Simulation summary

Calculations on LuYCsF$_7$ (Amm2, #38) (on the lattice of CsLuScF7) with r2SCAN yield a calculated lowest direct bandgap of 6.843 eV.

With PBEsol, we obtain for Sr$_8$N$_4$Se (F$\bar{4}$3m, #216) (remark: doubtful) an effective mass of electrons of 0.94 mₑ.

With PET-OMat-S (machine-learned potential), we obtain for Co$_2$RuNb (P4/mmm, #123) a bulk modulus of 224 GPa.

Calculations on AlPSiSe (P3m1, #156) with PBEsol+D3(BJ) yield a formation enthalpy of -0.33 eV/atom.

With HSE06, we obtain for HfNb2Pt (P42/mmc) a calculated bandgap of 0.00 eV.

Calculations on NiAgO2 (P2/m) with PBEsol yield a volume of 11.3 Å³/atom. Experiment gives NiAgO2 (R-3m) a volume of 11.45 Å³/atom (diffraction).

Calculations on Pt$_3$Y$_2$Si (R$\bar{3}$m, #166) (on the lattice of Y2Rh3Si) with PBEsol yield an electron-phonon resistivity at 300 K of 21.7 μΩ·cm.

Calculations on BiSbSe$_2$Te (Cm, #8) with vdW-DF3-opt1 yield a mixing energy relative to Sb$_2$Se$_2$Te and Bi$_2$Se$_2$Te in the R3m structure of 1.846 meV atom⁻¹.

With PBEsol, we obtain for TiTa$_3$N$_2$ (P3m1, #156) a formation enthalpy of -1.10 eV/atom.

With HSE12s, we obtain for Zn$_5$S$_3$SeTe (R3m, #160) (+3% biaxial strain in the (10-10) plane) a calculated lowest direct bandgap of 0.787 eV, an energy difference ΔE with respect to the unstrained lattice of 14.66 meV atom⁻¹ and a mean in-plane stress σ$_∥$ (positive = tensile) of 3.411 GPa.

With PBEsol, we obtain for Cd$_2$MgSe$_3$ (Cmc2$_1$, #36) an average lattice thermal conductivity at 300 K of 3.954 W/(m K) and a directionally averaged lattice thermal conductivity at 300 K without isotope scattering of 4.015 W/(m K).

Calculations on scandium orthoaluminate (Pmc2$_1$, #26) with r2SCAN yield a formation enthalpy of -3.46 eV/atom.

With PET-MAD-S 1.6 (machine-learned potential), we obtain for RhLiTe$_2$ (P$\bar{3}$m1, #164) (remark: without LO-TO splitting) an ω$_{max}$(Γ) of 296 1/cm.

With PBEsol+D3, we obtain for NaCl-type magnesium selenide (remark: without LO-TO splitting) an ω$_{max}$(Γ) of 198 1/cm.

With r2SCAN, we obtain for RhCsSe$_2$ (R3m, #160) an effective mass of electrons of 0.41 mₑ.

With PBEsol, we obtain for BiGaO3 (Cm) a lowest q = 0 optical phonon frequency ν$_{opt}$ (minus sign if imaginary) of 73.22 1/cm, a mean high-frequency relative permittivity of 5.697 and an isotropically averaged refractive index n(λ → ∞) of 2.387.

With r2SCAN-L, we obtain for Pb$_4$Se$_2$STe (Cmmm, #65) (remark: doubtful) a directionally averaged hole effective mass (harmonic mean) of 0.158 mₑ.

With PET-OMat-S (machine-learned potential), we obtain for LiPdBa$_2$ (R3m, #160) a formation enthalpy of -0.33 eV/atom.

Calculations on Sc$_4$CSeS$_2$ (P2/m, #10) with PET-MAD-S 1.6 (machine-learned potential) yield a volume of 17.3 Å³/atom.

With HSE06, we obtain for La$_2$MgSiO$_6$ (I4/m, #87) (remark: without LO-TO splitting) an ω$_{max}$(Γ) of 786 1/cm.

With r2SCAN, we obtain for BiZr$_2$ (I4/mmm, #139) (on the lattice of Ti2Bi) a lowest q = 0 optical phonon frequency ν$_{opt}$ (minus sign if imaginary) of 62.54 1/cm.

With AK13, we obtain for BeZnSi2P4 (I-4) a directionally averaged hole effective mass (harmonic mean) of 0.369 mₑ.

Calculations on AlNaCs$_2$H$_6$ (Fm$\bar{3}$m, #225) with LDA yield a lowest q = 0 optical phonon frequency ν$_{opt}$ (minus sign if imaginary) of 85.26 1/cm, a mean high-frequency relative permittivity of 4.066, an isotropically averaged refractive index n(λ → ∞) of 2.017 and a n$_e$ − n$_o$ of 0.000.

Calculations on Au$_3$BaSi (I4mm, #107) with SevenNet-l3i5 (machine-learned potential) yield a formation enthalpy of -0.58 eV/atom.